First-principles data

r2SCAN predicts that a (001) slab of orthorhombic NiAl₂ intermetallic in Immm (film thickness 8.0 Å) has an electron work function of 4.16 eV.
When the (0001) surface of Ru (P63/mmc) is measured, the work function is 5.4 eV (hcp, single crystal, (0001) face). LDA gives a (0001)-oriented hexagonal close-packed Ru surface (film thickness 8.6 Å) an electron work function of 5.41 eV.
WC predicts that a 2D form of bulk Janus 3R-MoSSe (4 ML) (remark: doubtful) has an electron work function of 3.73 eV.
LDA predicts that a (10-10)-oriented rhombohedral ZnGeN₂ surface in R-3m (film thickness 4.3 Å) has an electron work function of 5.05 eV.
PBEsol gives a (100) slab of monoclinic Sc₂InAl₂N₅ (scandium indium aluminum nitride) in C2/m (film thickness 4.4 Å) an electron work function of 3.02 eV.
LDA gives a 2D form of monoclinic ZrSnS₂Se₂ in Pm (1 ML) (remark: doubtful) an electron work function of 6.35 eV.
PW91 predicts that the (11-20) surface of ZrTiN2 in P-6m2 (6.1 Å film) has an electron work function of 3.51 eV.
PBEsol predicts that a (001)-oriented CrB-type CaSi surface (film thickness 3.9 Å) has an electron work function of 2.83 eV.
LDA predicts that Ti substituting for Hf in a sheet of HfPtSe2Te2 (1 in 6) (remark: doubtful) has an electron work function of 4.55 eV.
revPBE gives a (110)-oriented B2 CoFe surface (film thickness 6.0 Å) an electron work function of 4.38 eV.
PBE predicts that a thin (101)-oriented layer of TiSb₂ (titanium antimonide) (around 11 Å in thickness) has an electron work function of 4.05 eV.
PBE gives a (11-20)-oriented rhombohedral PtCoOSe surface in R3m (film thickness 9.4 Å) an electron work function of 5.08 eV.
LDA predicts that the (11-20) surface of MgPb in R-3m (8.9 Å film) has an electron work function of 3.95 eV.
PBEsol gives a (111)-oriented L12 FePd₃ surface (film thickness 8.8 Å) an electron work function of 5.10 eV.
When IrTe2 (P-3m1) is measured, the work function is 5.3 eV (single crystal, (001) face, 298 K, photoemission secondary-electron edge). LDA predicts that a sheet of IrTe2 in P-3m1 (1 layer) has an electron work function of 5.11 eV.
PBE predicts that a (11-20)-oriented alpha-NiS surface in P6₃/mmc (film thickness 3.4 Å) has an electron work function of 4.90 eV.
r2SCAN predicts that a neutral Ni vacancy in a sheet of NiGa2S4 (28-atom cell) has an electron work function of 5.22 eV.
PBE predicts that a (11-20)-oriented trigonal Ge₃Si₂C₃ surface in P3m1 (film thickness 4.9 Å) has an electron work function of 4.51 eV.
PBEsol gives a thin (110)-oriented layer of CoTi intermetallic (thickness ≈ 12 Å, Al substituted for the outermost Ti) an electron work function of 4.81 eV.
r2SCAN gives a (100)-oriented MnP-type PtGe surface (film thickness 11.6 Å) an electron work function of 4.90 eV.
PBE+rVV10L gives a thin (110)-oriented layer of ZrC (zirconium carbide) (thickness ≈ 8 Å, Hf substituted for the outermost Zr) an electron work function of 3.80 eV.
PBEsol predicts that a (110) slab of monteponite (CdO) (film thickness 5.1 Å) has an electron work function of 4.86 eV.
PBE+D3(BJ) gives the (100) surface of Si3C2Ge in I-4m2 (9.8 Å film) an electron work function of 4.42 eV.
PBE gives a (010) slab of orthorhombic TiIrSi₂ (titanium iridium silicide) in Pmc2₁ (film thickness 9.3 Å) an electron work function of 4.80 eV.